Task: estimate the r2SCAN+D3(BJ)-ATM result for zinc-blende BP (F-43m) (+2% uniaxial strain along [110]).
Answer: volume 11.7 Å³ per atom
As measured, unstrained BP (F-43m) has a volume of 11.68 Å³/atom (diffraction).

Task: estimate the r2SCAN result for ordered PbGe0.5Sn0.5 (Pmm2) (at 3 GPa) (remark: without LO-TO splitting).
Answer: highest zone-center phonon frequency 214 cm⁻¹

Task: estimate the r2SCAN+SOC result for InAu2Pt (I-4m2).
Answer: volume 17.4 Å³ per atom

Task: estimate the r2SCAN result for Co2NbV (P4/mmm).
Answer: lattice constant a 2.670 Å, lattice constant c 3.547 Å, density 8.591 g/cm³, mean distance to the nearest neighbour 2.591 Å, mean distance from V to its 12 nearest neighbours 2.617 Å and mean distance from Nb to its 12 nearest neighbours 2.617 Å

Task: estimate the PBEsol result for Au5Sr (F-43m) (remark: doubtful).
Answer: density of states within about 0.2 eV of the Fermi level 0.348 states/eV per atom

Q: What does r2SCAN give for K2SeSO5 (P1)?
A: The volume is 18.6 Å³ per atom.

Task: estimate the optPBE-vdW result for Al2PtRh (Cmmm) (on the lattice of RhNiAl2).
Answer: density of states within about 0.2 eV of the Fermi level 0.485 states/eV per atom and mean Fermi velocity 5.665 10⁵ m/s

Q: What does vdW-DF3-opt2 give for HfTa3Ti6Ir2 (R3m)?
A: The formation energy is -0.38 eV per atom.

Task: estimate the LDA result for Mo5Er (P4/mmm).
Answer: calculated band gap 0.00 eV

Task: estimate the HSE06 result for NiIrWSi3 (Pmm2).
Answer: volume 15.0 Å³ per atom

Q: What does PBEsol give for MoNi2Al3 (P4/mmm)?
A: The bulk modulus is 179 GPa.

Task: estimate the r2SCAN+rVV10 result for ordered W0.75Mo0.25Se2 (P-6m2) (+1.2% biaxial strain in the (0001) plane) (remark: without LO-TO splitting).
Answer: highest zone-center phonon frequency 351 cm⁻¹

Task: estimate the LDA result for TiCu3S2Te2 (Cmm2) (remark: doubtful: it includes the strain energy of another functional's geometry).
Answer: formation energy -0.49 eV per atom

Task: estimate the PBEsol result for ordered Cd0.5Zn0.5GeO2 (Pm).
Answer: mean electronic relative permittivity 6.687 and long-wavelength refractive index (mean over directions) 2.586

Task: estimate the r2SCAN+rVV10 result for Zr3IrCu2Zn3 (P-62m).
Answer: density of states within about 0.2 eV of the Fermi level 0.685 states/eV per atom

Task: estimate the B3LYP+SOC result for ordered Mg0.25Cd0.5Hg0.25S (I-42m) (-1% biaxial strain in the (001) plane).
Answer: calculated band gap 2.45 eV

Q: What does PBEsol give for CaTe (P63/mmc)?
A: The lowest optical phonon at the zone centre (negative if imaginary) is 84.64 cm⁻¹, the mean lattice thermal conductivity at 300 K is 5.107 W/(m K), the lattice thermal conductivity across the c axis at 300 K is 4.716 W/(m K), the lattice thermal conductivity along the c axis at 300 K is 5.888 W/(m K) and the mean lattice thermal conductivity at 300 K with a single isotope of each element is 5.258 W/(m K).

Task: estimate the LDA result for ordered Mg0.25Cd0.75O (I4/mmm).
Answer: density of states within about 0.2 eV of the Fermi level 0.072 states/eV per atom

Task: estimate the AM05 result for B4AsP3 (P-43m).
Answer: volume 12.0 Å³ per atom

Task: estimate the PBEsol result for Hf3TaP (Pm-3m).
Answer: volume 21.2 Å³ per atom

Q: What does LDA give for SnCd3Se4 (I-42m) (+2% uniaxial strain along [100])?
A: The calculated band gap is 0.77 eV.

Task: estimate the rev-vdW-DF2 result for ordered Cd0.5Zn0.5S0.5Se0.5 (P-6m2).
Answer: calculated band gap 0.15 eV
Measurements on Cd0.5Zn0.5S0.5Se0.5 (wurtzite, P63mc) find a band gap of 2.45 eV (film, 300 K, optical transmission).

Q: What does PBEsol give for Cu2SrO2 (I41/amd) (-1% uniaxial strain along [001])?
A: The energy relative to the unstrained cell is 0.649 meV/atom and the uniaxial stress, positive in tension is -1.462 GPa.

Q: What does PBEsol give for BiSnInPd3 (R3) (on the lattice of Au3InSnBi) (remark: without LO-TO splitting)?
A: The highest zone-center phonon frequency is 144 cm⁻¹.